With r²SCAN, we obtain for TaMoAu2 (Cmmm) a volume of 17 Å³/atom.
Calculations on Mg2C3 (Pnnm) (-2.4% biaxial strain in the (001) plane) with PET-OMat-S (machine-learned potential) yield a volume of 13 Å³/atom.
Calculations on Ba3V2O8 (R-3m) (at 8 GPa) with r²SCAN+SOC yield a volume of 15 Å³/atom. Experiment gives Ba3V2O8 (R-3m) at ambient pressure a volume of 15.70 Å³/atom (diffraction).
Calculations on BaPtGaSn2 (Fmm2) with r²SCAN yield a volume of 25 Å³/atom.